YScCS (11-20) surface (#160), d_slab = 3.6 Å
functional: WC
IP: 3.3 eV

Sr2IrPt3Ga4 (#115), neutral point defect Va_Ga (site 3 of 3), 30-atom host supercell, chemical potentials taken from the elemental phases
functional: PBEsol
remark: doubtful: it relaxed to a cell whose proportions differ from the given one's by over 8%
E_f: 2.4 eV

Y8PtGe3Te4 (R-3m), neutral Ge vacancy, 32-atom cell, from the pure elements
functional: PBEsol
E_f: 2.5 eV

Ga2O3 (Pbcn), (100) surface, 11.0 Å film
functional: HSE06
E_vac − E_CBM: 3.5 eV
lab value: Ga2O3 (C2/m): electron affinity 4 eV (single crystal, (100) face, photoemission spectroscopy)